Calculated properties

Crystal & Space group & System & observed & Functional & Remark & Result \\
\hline
In4P3As & I212121 & - & - & DFT-PBE & - & average volume per atom 27.2 Å³ per atom \\
CuAu-ordered Ga2PAs & - & - & - & DFT-PBE & - & bulk modulus 69 GPa \\
In4N3P & P-43m & neutral phosphorus monovacancy (V_P), 32-atom host supercell, chemical potentials taken from the elemental phases & - & DFT-PBEsol & - & formation enthalpy 0.93 eV \\
Y2Sc2InGa2N7 & Imm2 & - & - & DFT-r2SCAN & - & mean clamped-ion dielectric constant 8.636; polarization-averaged long-wavelength refractive index 2.939 \\
In2GaAs2Sb (010) & Imm2 & t_film = 6.5 Å & - & DFT-PBE & - & γ_surf 0.49 J m-2 \\
TiSnS4 & Imma & - & - & SevenNet-0 (machine-learned potential) & - & average volume per atom 22.3 Å³ per atom \\
Hf2TiVO8 & Cmm2 & - & - & DFT-PBEsol & - & highest spin moment of any atom 0.918 Bohr magnetons \\
CuInSSe (11-20) & R3m & t_film = 6.0 Å & - & DFT-PBE & - & EA 4.52 eV \\
Li6VBr2Cl6 & Fm-3m & - & - & DFT-r2SCAN & - & volumetric mass density 2.728 g/cm3; mean nearest-neighbor separation 2.555 Å; unit-cell parameter a 10.42 Å; average distance from Cl to its 5 nearest neighbors 2.586 Å; average distance from Br to its 5 nearest neighbors 2.606 Å \\
SnGeS3Se & P1 & - & - & DFT-r2SCAN & - & average volume per atom 27.5 Å³ per atom \\
GeWO5 & Pmma & - & - & DFT-r2SCAN & doubtful: it includes the strain energy of another functional's geometry & formation energy -1.81 eV per atom \\
BeOs2Si (110) & Fm-3m & t_film = 6.1 Å & - & MACE-MPA-0 (machine-learned potential) & - & γ_surf 2.29 J m-2 \\
CdZnO2 & Pmc21 & (010) surface, 18.0 Å film & - & DFT (LDA) & doubtful: it includes the strain energy of another functional's geometry & γ_surf 1.11 J m-2 \\
NiPt3Si4 & Pm & - & - & PET-OMat-S (machine-learned potential) & - & formation energy -0.61 eV per atom \\
TaSi2 & - & (0001) thin film, thickness ≈ 9 Å & - & PW91 & - & near-Fermi-level density of states (DOS, window half-width ≈ 0.2 eV) 0.795 states/eV per atom \\
ScAlIn2O6 & R3 & - & - & mBJ & - & theoretical bandgap energy 4.46 eV \\
Al2AsSb (100) & P-4m2 & t_film = 10.6 Å & - & revTPSS & - & EA 4.48 eV \\
Sc4Sb4SeS5Te6 & - & atomically thin sheet & - & DFT-r2SCAN & doubtful: it includes the strain energy of another functional's geometry & mixing enthalpy ΔH_mix with respect to Sc2Sb2Se3Te3 and Sc2Sb2S3Te3 in the same 2D structure -4.270 meV per atom \\
NiAs-type MoN & P63/mmc & - & MoN (P63mc): volume = 10.01 Å³/atom (diffraction) & DFT (LDA) & - & average volume per atom 9.7 Å³ per atom \\
Ga2SeS & P-3m1 & atomically thin sheet, thickness 1 layer & - & PBEsol+D3(BJ) & doubtful & ionisation energy 5.74 eV \\
Sn2PtSSe5 & Cm & - & - & r²SCAN+D3(BJ) & - & average layer-to-layer distance 6.066 Å \\
IrNiSi2 (010) & Pmc21 & t_film = 6.0 Å & - & DFT-r2SCAN & - & electron work function 4.81 eV \\
Ti2SiGe3 & C2 & (100) surface, 6.5 Å film & - & DFT-PBE & - & electron work function 4.24 eV \\
Si2CGe & P3m1 & - & - & DFT-PBEsol & - & near-Fermi-level density of states (DOS, window half-width ≈ 0.2 eV) 0.249 states/eV per atom \\
Mn3CoIr2Ge6 & Cmmm & - & - & DFT-PBEsol & - & near-Fermi-level density of states (DOS, window half-width ≈ 0.4 eV) 0.597 states/eV per atom; spin polarization near EF -3.16 %; highest spin moment of any atom 1.860 Bohr magnetons \\
Sc4AlInN6 & Pm & - & - & DFT-PBEsol & doubtful & mean clamped-ion dielectric constant 9.214 \\
InAlSb2 & P3m1 & - & - & SevenNet-l3i5 (machine-learned potential) & - & average volume per atom 33.1 Å³ per atom \\
B1 KH & - & - & formation enthalpy = -13.6 kcal/mol (298 K) & rev-vdW-DF2 & doubtful: it includes the strain energy of another functional's geometry & formation energy -0.27 eV per atom \\
HfZr3O8 & P1 & - & - & AM05 & doubtful: it includes the strain energy of another functional's geometry & formation energy -3.50 eV per atom \\
L12 FeNi3 (111) & Pm-3m & t_film = 8.1 Å & - & DFT-PBE & - & near-Fermi-level density of states (DOS, window half-width ≈ 0.2 eV) 0.800 states/eV per atom; highest spin moment of any atom 2.915 Bohr magnetons \\
fluorite CdF2 & - & neutral cadmium monovacancy (V_Cd), cell size N_atoms = 24 & undoped CdF2 (Fm-3m): band gap = 8.0 eV (approximate) & DFT-HSE06 & - & theoretical largest Eg near the Fermi energy 5.090 eV; theoretical HOMO-LUMO gap 0.000 eV; M_tot per cell 2 Bohr magnetons; highest spin moment of any atom 0.159 Bohr magnetons \\
PdAu4Cu3Sn4 & C2/m & neutral palladium antisite on the copper site (Pd_Cu) (site 1 of 3), 36-atom host supercell, chemical potentials taken from the elemental phases & - & MACE-MPA-0 (machine-learned potential) & - & formation enthalpy -0.68 eV \\